Calculated properties

Experiment gives LiI (Fm-3m) a highest zone-centre phonon of 144 cm⁻¹ (film, far-infrared transmission). LiI (Fm-3m) was studied in B3LYP (remark: without LO-TO splitting), where its highest zone-center phonon frequency equals 28 cm⁻¹.
a hexagonal Pd2Si(10-10)/fcc Th(111) stack was studied in r²SCAN+rVV10, where its shortest distance across equals 2.96 Å.
Within r²SCAN+SOC, n-type carriers in Y3CuGeS7 (#173) is found to have a highest power factor over relaxation time (with a coefficient of at least 100 microvolt per K, 300 K) of 13 ×10¹⁰ W/(m K² s).
Within HSE06+SOC, n-type carriers in La2ZnO4 (#62) is found to have a Seebeck coefficient at 600 K (doping 1e+21 per cm³) of -28 μV/K.
an orthorhombic NiFe2O4(100) [spinel (110)]/tetragonal Pb2ZrTiO6(100) [perovskite (110)] stack was studied in r²SCAN+rVV10, where its work of separation equals 2.52 J/m² and its interface dipole equals 1.87 eV.
Within r2SCAN meta-GGA, PtIrO4 (#10) is found to have a field gradient Vzz (Ir) of 13.1 ×10²¹ V/m², a field gradient's asymmetry (Ir) of 0.98, a quadrupole coupling size (Ir) of 258 MHz and a highest NQR line (Ir) of 148 MHz.
tetragonal NbAs(101) on orthorhombic PdSe2(001) was studied in r²SCAN+rVV10 with HSE06 band edges (remark: this method failed a lab check: a barrier's change between two metals on one substrate), where its electron barrier equals 0.29 eV.
Within GW (G0W0 from r²SCAN), ThNiSn (#216) is found to have a calculated least direct gap of 0.62 eV, a quasiparticle weight at valence top of 0.74, a quasiparticle weight at conduction bottom of 0.71, a calculated band gap with spin-orbit coupling of 0.28 eV and a calculated least direct gap with spin-orbit coupling of 0.33 eV.
Within r2SCAN meta-GGA, Au-197 Moessbauer spectrometry of HfZrMoAu (#99) is found to have a quadrupole splitting (Au) of -2.48 mm/s, a field gradient Vzz (Au) of -23.4 ×10²¹ V/m² and a field gradient's asymmetry (Au) of 0.00.
Within r²SCAN+SOC, AlSnIrO6 (#163) is found to have an orbital moments (spins along c, O) of 0.015 μB and an orbital moments (spins along [1 −1 0], O) of 0.015 μB.
Within r²SCAN+SOC, La2AlN3 (#15) is found to have a undoped conductivity over relaxation time (best conducting, 900 K) of 4.8e-05 ×10¹⁸ per Ω m s, a undoped conductivity over relaxation time (second, 900 K) of 4.5e-05 ×10¹⁸ per Ω m s and a undoped conductivity over relaxation time (third, 900 K) of 2.8e-05 ×10¹⁸ per Ω m s.
Within r2SCAN meta-GGA, Sm2OS2 (#14) is found to have a formation energy of -2.92 eV per atom.